Calculated properties

* SiSbTe3 (R-3), sheet, 2 layers: HSE12s computed electronic band gap 1.23 eV; vs measured: bulk SiSbTe3 (R-3): band gap = 0.6 eV (powder, optical absorption edge)
* AgCuNiSn (P21/m), (010) surface, 4.3 Å film: HSE computed electronic band gap 0.00 eV
* (101) Rh3Mn2Mg surface (P4/mmm), 11.4 Å film: LDA computed electronic band gap 0.00 eV
* WCo2Ni (I-4m2), (100) surface, 7.1 Å film: GGA-PBEsol computed electronic band gap 0.00 eV